Computed values

[DFT-r2SCAN] CaCoPtGe2 [I-4m2]: net magnetization = 0.00 μB/atom
[DFT-r2SCAN] TiNbFe2 [P4/mmm, #123]: net magnetization = 0.35 μB/atom
[r²SCAN+U+rVV10] CsBaFe2Cl8 [C2/m, #12]: net magnetization = 0.75 μB/atom
[DFT-r2SCAN] Rb2YMg3F12 [R-3m]: net magnetization = 0.06 μB/atom
[DFT-r2SCAN] Ca3UPu2N6 [C2/m, #12]: net magnetization = 0.83 μB/atom
[r²SCAN+U+rVV10] Mn3ICl7 [Cm]: net magnetization = 0.45 μB/atom
[DFT-r2SCAN] Sc2HfCo [Cmcm, #63]: net magnetization = 0.00 μB/atom
[r²SCAN+U] Ni2P5O15 [P2/c, #13]: net magnetization = 0.23 μB/atom
[DFT-r2SCAN] K3CaNp2O9 [P-3m1, #164]: net magnetization = 0.00 μB/atom
[DFT-r2SCAN] FeCr2SeS3 [Cm, #8]: net magnetization = 0.29 μB/atom
[DFT-r2SCAN] Ca2TiIr3 [P63/mmc, #194]: net magnetization = 0.00 μB/atom
[r²SCAN+U] PbNi2GeO6 [R3, #146]: net magnetization = 0.00 μB/atom
[DFT-r2SCAN] HfFe2Pd9 [P4/mmm, #123]: net magnetization = 0.75 μB/atom
[DFT-r2SCAN] Mn2Sn [Pnma, #62]: net magnetization = 0.00 μB/atom [expt.: Mn2Sn (P63/mmc): saturation moment per atom 0.9 μB]
[DFT-r2SCAN] Zr6FePd2 [P-62m, #189]: net magnetization = 0.00 μB/atom
[DFT-r2SCAN] Y3RuO6 [R-3]: net magnetization = 0.10 μB/atom
[r²SCAN+U] CaMn(SO4)2 [P-3m1]: net magnetization = 0.00 μB/atom
[r²SCAN+U+rVV10] NiBr2 [R-3m, #166]: net magnetization = 0.00 μB/atom
[DFT-r2SCAN] SrCoGe3 [Cmmm, #65]: net magnetization = 0.00 μB/atom
[r²SCAN+U] KNaCe2Br8 [P2/m, #10]: net magnetization = 0.00 μB/atom
[r²SCAN+rVV10] CsNpSeS [P-3m1, #164]: net magnetization = 1.00 μB/atom
[DFT-r2SCAN] Nb3Ru4Al [P4/mmm]: net magnetization = 0.08 μB/atom
[DFT-r2SCAN] Nb4CoRu5 [C2/m]: net magnetization = 0.19 μB/atom
[r²SCAN+U] gamma-CoV2O6 [P-1, #2]: net magnetization = 0.33 μB/atom [expt.: saturation moment per atom 0.3222 μB (powder, in a saturating field, 2 K, magnetisation isotherm)]